Calculated properties

Calculations on tetragonal LaCeBi (I4/mmm, #139) with r2SCAN yield a net magnetization of 0.4 μB/atom.
Calculations on ZrCoOsGa (F-43m) with r2SCAN yield a net magnetization of 0.0 μB/atom.
Calculations on MgSeO4 (Cmcm) with r2SCAN yield a net magnetization of 0.0 μB/atom.
With r2SCAN, we obtain for monoclinic MnB3 (C2/m, #12) a net magnetization of 0.0 μB/atom.
With r2SCAN+rVV10, we obtain for Cs3As (Im-3) a net magnetization of 0.0 μB/atom.
Calculations on rhombohedral CsBa4Au3Sb2 (R3m, #160) with r2SCAN+rVV10 yield a net magnetization of 0.0 μB/atom.
In the lab, CrTe2 (P-3m1) shows a saturation moment per atom of 0.7 μB (magnetisation). With PBE, we obtain for cubic CrTe2 (chromium ditelluride) (Fd-3m, #227) a net magnetization of 0.9 μB/atom.
With HSEsol, we obtain for cubic Mg3ZnSe4 (Pm-3m, #221) a net magnetization of 0.0 μB/atom.